{"compound": "Cu15Al4", "space_group": "P4/mmm", "system": "under biaxial strain of -1% in the (001) plane", "method": "PET-MAD-S 1.6 (machine-learned potential)", "volume [A^3/atom]": 12.3}
{"compound": "zincblende cadmium sulfide", "space_group": "F-43m", "method": "GW (G0W0 from PBE)", "calculated minimum direct energy gap [eV]": 2.147, "lab value": "band gap 2.42 eV (sphalerite, 298 K)"}
{"compound": "CdGePSb", "space_group": "R3m", "method": "DFT (PBEsol)", "volume [A^3/atom]": 26.7}
{"compound": "ordered CdSe0.4Te0.6", "space_group": "R-3m", "method": "rSCAN", "density of states within about 0.2 eV of the Fermi energy [states/eV per atom]": 0.224}
{"compound": "Y3AlO6", "space_group": "R3", "method": "r2SCAN meta-GGA", "remark": "doubtful: it includes the strain energy of another functional's geometry", "enthalpy of formation [eV/atom]": -3.68}
{"compound": "BiSbSeTe2", "space_group": "P21/m", "method": "SevenNet-0+D3(BJ) (machine-learned potential)", "lowest optical phonon frequency at Γ (imaginary shown as negative) [cm⁻¹]": 30.01}
{"compound": "LaTeVO6", "space_group": "Cc", "method": "PBE+U", "volume [A^3/atom]": 14.0}
{"compound": "FeVO2F4", "space_group": "P31", "method": "r2SCAN meta-GGA", "highest spin moment of any atom [μ_B]": 4.150}
{"compound": "Ta2NbN3", "space_group": "P-62m", "method": "DFT (PBEsol)", "volume [A^3/atom]": 10.7}
{"compound": "MoSeTe", "system": "isolated sheet, +1.2% equibiaxial in-plane strain", "method": "DFT (PBEsol)", "remark": "doubtful", "ionization energy [eV]": 5.58}
{"compound": "WMo", "space_group": "Cmmm", "system": "+2% biaxial strain in the (001) plane, other dimensions held", "method": "DFT (PBE)", "energy relative to the unstrained structure [meV per atom]": 23.96, "average in-plane normal stress (+ tensile, − compressive) [GPa]": 11.55}
{"compound": "stannite copper cadmium tin selenide", "space_group": "I-42m", "system": "under biaxial strain of -2.4% in the (001) plane", "method": "r2SCAN meta-GGA", "volume [A^3/atom]": 24.1, "lab value": "unstrained Cu2CdSnSe4 (I-42m): volume 24.26 Å³/atom (diffraction)"}
{"compound": "Ti2Ni", "space_group": "Fd-3m", "system": "at 4.5 GPa", "method": "MEAM (force field)", "volume [A^3/atom]": 14.2, "lab value": "Ti2Ni (Fd-3m) at ambient pressure: volume 15.11 Å³/atom (diffraction)"}
{"compound": "half-Heusler TaFeSb", "space_group": "F-43m", "system": "-1.5% strain applied along the [110] axis", "method": "GW (G0W0 from PBE)", "calculated bandgap [eV]": 0.51, "lab value": "unstrained TaFeSb (F-43m): band gap 0.53 eV (room-temperature FTIR reflectance)"}
{"compound": "Hf4WSi5", "space_group": "R-3m", "system": "under 3 GPa", "method": "MACE-MPA-0 (machine-learned potential)", "volume [A^3/atom]": 17.8}
{"compound": "Sr2TaSnO6", "space_group": "P4/mmm", "system": "under 5 GPa", "method": "PET-OMat-S (machine-learned potential)", "volume [A^3/atom]": 13.9}
{"compound": "GaGe2BiSe5", "space_group": "P3m1", "system": "constrained to the ScGe2BiSe5 lattice", "method": "rev-vdW-DF2", "⟨dNN⟩ [Å]": 2.689, "⟨d⟩ from the Ga site to its 6 NNs [Å]": 2.705}
{"compound": "SnPbO2", "space_group": "Cmc21", "method": "rev-vdW-DF2", "remark": "doubtful", "average electron effective mass [m_e]": 0.29}
{"compound": "Ga3SbN4", "space_group": "P-43m", "method": "DFT (PBE)", "density of states within about 0.2 eV of the Fermi energy [states/eV per atom]": 0.255}
{"compound": "2H-silicon carbide", "method": "PET-OMat-S (machine-learned potential)", "transverse acoustic velocity vT in polycrystalline form [km s⁻¹]": 7.686, "Debye temperature (elastic) [K]": 1148, "lab value": "SiC (3C, F-43m): Debye temperature 1200 K (quoted as acoustic-phonon Debye temperature, approximate); SiC (phase not stated): transverse speed of sound 7.27 km/s (approximate)"}
{"compound": "Ag2InSn", "space_group": "Cmmm", "system": "under biaxial strain of +1% in the (010) plane", "method": "r2SCAN meta-GGA", "average Fermi velocity [10⁵ m/s]": 11.81, "energy relative to the unstrained structure [meV per atom]": 1.310, "average in-plane normal stress (+ tensile, − compressive) [GPa]": 0.999}
{"compound": "ordered Ge1.5Sn1.5N4", "space_group": "P-6", "system": "under biaxial strain of -1.2% in the (0001) plane", "method": "HSE06@PBE", "calculated minimum direct energy gap [eV]": 1.872}
{"compound": "PdPt3Ge2Si2", "space_group": "Pm", "method": "MACE-MPA-0 (machine-learned potential)", "volume [A^3/atom]": 15.9}
{"compound": "TiWO5", "space_group": "Pmn21", "system": "under biaxial strain of +0.5% in the (001) plane", "method": "PET-OMAD-S (machine-learned potential)", "energy relative to the unstrained structure [meV per atom]": 0.531, "average in-plane normal stress (+ tensile, − compressive) [GPa]": 1.285}
{"compound": "CaCu5-type YCu5", "method": "DFT (PBE)", "enthalpy of formation [eV/atom]": -0.20}
{"compound": "M'-type yttrium tantalate", "system": "strained +4.5% in shear between [010] and [100]", "method": "SevenNet-0 (machine-learned potential)", "energy relative to the unstrained structure [meV per atom]": 4.613, "shear stress τ [GPa]": 2.567}
{"compound": "Au4PbP10", "space_group": "R3m", "method": "PET-MAD-S 1.6 (machine-learned potential)", "single-crystal elastic constant C44 [GPa]": 39.16, "Poisson's ratio from the Hill-averaged bulk and shear moduli": 0.285, "longitudinal sound speed in the polycrystalline material [km s⁻¹]": 4.297, "transverse acoustic velocity vT in polycrystalline form [km s⁻¹]": 2.358, "Debye temperature (elastic) [K]": 285.6}
{"compound": "trigonal tellurium", "system": "+1% strain applied along the [1-100] axis", "method": "PBE+D3(BJ)", "remark": "without LO-TO splitting", "highest phonon wavenumber at q = 0 (without LO–TO splitting) [cm⁻¹]": 128, "lab value": "unstrained Te (P3221): highest zone-centre phonon 141 cm⁻¹ (Raman at room temperature)"}
{"compound": "zincochromite (zinc chromite)", "system": "ferromagnetic", "method": "HSE03", "highest spin moment of any atom [μ_B]": 2.471}
{"compound": "SnPtTe4", "system": "isolated sheet", "method": "DFT (PBEsol)", "WF [eV]": 4.75}
{"compound": "B1 lead selenide", "method": "DFT (PBE)", "volume [A^3/atom]": 30.1, "lab value": "volume 28.71 Å³/atom (diffraction)"}
{"compound": "PbSnS2", "space_group": "P4/mmm", "method": "PW91", "remark": "doubtful", "G_Hill [GPa]": 31.32, "VRH-averaged elastic modulus E [GPa]": 79.14, "single-crystal elastic constant C11 [GPa]": 95.16, "single-crystal elastic constant C12 [GPa]": 54.57, "single-crystal elastic constant C13 [GPa]": 17.10, "single-crystal elastic constant C33 [GPa]": 134.2}